Simulation summary

At the DFT (PBEsol) level, chalcopyrite ZnSnN$_{2}$ (+1% biaxial strain parallel to (001)) shows an atomic volume of 13.5 Å³ per atom.

According to r2SCANh, orthorhombic CsTlSnCl$_{5}$Br (Imm2) has an atomic volume of 30.7 Å³ per atom.

According to DFT (PBEsol), Cs3RbLi2P2 (Pm) (-1.5% uniaxial strain along [100]) has an atomic volume of 32.9 Å³ per atom.

At the hybrid DFT (HSE06) level, monoclinic ordered Sr$_{0.25}$Ca$_{0.75}$Ge (Cm) (+1% axial strain in the [100] direction) shows an atomic volume of 26.0 Å³ per atom.

At the PET-OMAD-S (machine-learned potential) level, orthorhombic Pd$_{4}$Au (Fmmm) shows an atomic volume of 15.0 Å³ per atom.

According to DFT (r2SCAN), monoclinic GaAlB$_{2}$N$_{4}$ (Cm) has an atomic volume of 8.2 Å³ per atom.

At the DFT (PBEsol) level, rhombohedral ordered Mg$_{0.5}$Zn$_{0.5}$Se (R3m) (P = 1.5 GPa) shows an atomic volume of 23.6 Å³ per atom.

According to hybrid DFT (HSE06), tetragonal Cs$_{2}$PbI$_{2}$At$_{2}$ (I4/mmm) (P = 1.5 GPa) has an atomic volume of 51.0 Å³ per atom.

At the PET-OMat-S (machine-learned potential) level, orthorhombic ordered Zr$_{0.5}$Ti$_{1.5}$N (Imma) shows an atomic volume of 13.4 Å³ per atom.

At the DFT (PBEsol) level, YLu3Zn2In2 (I4mm) shows an atomic volume of 22.4 Å³ per atom.

According to SG4, Pt4Al (I4/m) has an atomic volume of 14.8 Å³ per atom.

At the r2SCAN+D4 level, trigonal InSiS$_{3}$ (P$\bar{3}$1m) shows an atomic volume of 22.0 Å³ per atom.

Measurements on NbSi2 (P6222) find a volume of 14.60 Å³/atom (diffraction). According to MACE-MPA-0 (machine-learned potential), C54 NbSi$_{2}$ (Fddd) has an atomic volume of 14.8 Å³ per atom.

At the DFT (PBEsol) level, monoclinic ordered Sc$_{0.5}$In$_{0.5}$N (P2/m) shows an atomic volume of 11.8 Å³ per atom.

According to DFT (PBEsol), tetragonal NaAlS$_{2}$ (I$\bar{4}$2d) has an atomic volume of 22.3 Å³ per atom.

According to DFT (PBEsol), monoclinic YSc$_{3}$Al$_{2}$N$_{6}$ (P2/m) has an atomic volume of 10.9 Å³ per atom.

According to MS-B86bl, tetragonal Cs$_{3}$O$_{4}$F (I4/mmm) has an atomic volume of 27.6 Å³ per atom.

According to DFT-LDA, ZnScInSSe3 (P1) has an atomic volume of 25.0 Å³ per atom.

At the PET-OMat-S (machine-learned potential) level, rhombohedral GeSi$_{8}$C (R3m) (+1% biaxial strain parallel to (10$\bar{1}$0)) shows an atomic volume of 18.9 Å³ per atom.

At the r2SCAN+SOC level, trigonal ScYAlN$_{3}$ (P$\bar{3}$m1) shows an atomic volume of 11.4 Å³ per atom.

At the AM05 level, monoclinic Li$_{2}$SiSe$_{3}$ (Cc) shows an atomic volume of 23.3 Å³ per atom.

At the EAM (force field) level, cubic MoAu$_{2}$ (Fd$\bar{3}$m) shows an atomic volume of 17.1 Å³ per atom.

According to hybrid DFT (HSE06), La3YO6 (P3m1) has an atomic volume of 15.6 Å³ per atom.

At the DFT-LDA level, trigonal RbSnAs (P3m1) shows an atomic volume of 31.4 Å³ per atom.